Q: What does PET-OMAD-S (machine-learned potential) give for SnGe7 [Amm2]?
A: The volume is 24 Å³ per atom.

In experiments on RuAs2 (Pnnm), the volume is 16.61 Å³/atom (diffraction).
Q: What does GGA-PBE give for marcasite-type RuAs2?
A: The volume is 17 Å³ per atom.

Q: What does GGA-PBEsol give for In2GaAlO6 [P-6m2]?
A: The volume is 11 Å³ per atom.

Task: estimate the rev-vdW-DF2 result for Ge2Sc2Te5 [P-3m1] (+2% biaxial strain in the (0001) plane).
Answer: volume 29 Å³ per atom

Q: What does DFT-LDA give for InGaZnO4 [R3m]?
A: The volume is 11 Å³ per atom.

Q: What does PET-OMat-S (machine-learned potential) give for CrWN2 [P-6m2]?
A: The volume is 10 Å³ per atom.

Q: What does GGA-PBEsol give for NiCuIn [P3m1]?
A: The volume is 14 Å³ per atom.

Task: estimate the PET-OMAD-S (machine-learned potential) result for Ba2ZrTiO6 [Fm-3m] (at 10 GPa).
Answer: volume 13 Å³ per atom

Q: What does GGA-PBEsol give for HfNbN2 [P4/mmm] (-1% uniaxial strain along [100])?
A: The volume is 11 Å³ per atom.

Task: estimate the r²SCAN result for TaWAs2 [Pmm2] (-2.4% biaxial strain in the (100) plane).
Answer: volume 16 Å³ per atom

Q: What does GGA-PBEsol give for Cd3Mg3SeTe5 [Cm]?
A: The volume is 33 Å³ per atom.

In the lab, C (R-3m) shows a volume of 8.74 Å³/atom (diffraction).
Task: estimate the optB88-vdW result for 3R graphite (C) (started as R-3m (form 2)).
Answer: volume 9 Å³ per atom